Computed values

| compound | space group | case | theory | remark | result | expt. |
|---|---|---|---|---|---|---|
| TaRu2P2 | P-3m1 | - | SevenNet-l3i5 (machine-learned potential) | - | lowest optical phonon at the zone centre (negative if imaginary) 87.81 cm⁻¹ | - |
| In3Ga3P2As4 | P3m1 | +1.6% equibiaxial strain in (11-20) | PBEsol | - | calculated band gap 0.0 eV | - |
| Ag2Bi2SeS5 | Cm | at 3 GPa | PBEsol | - | volume 23 Å³/atom | - |
| B2ClBr5 | Pm | at 2 GPa | rev-vdW-DF2 | - | volume 25 Å³/atom | - |
| Fe2Ir4Pt3 | C2/m | - | HSE06 | not the ground state | net magnetic moment 1.0 μB/atom | - |
| InBr | Fm-3m | - | r2SCAN | - | calculated band gap 1.4 eV | InBr (Cmcm): band gap 2.13 eV (an indirect exciton gap, at 2 K, by wavelength-modulated absorption, on a single crystal) |
| Na2Se5 | C2/m | applied [001]–[010] shear of +0.75% | HSE03 | - | calculated band gap 0.9 eV | - |
| WV2C | Cmcm | - | SCAN | - | reflectance at 589 nm 57.59 %; refractive index at 589 nm 3.759; extinction coefficient at 589 nm 3.579; refractive index at 193 nm 1.770; extinction coefficient at 193 nm 2.614 | - |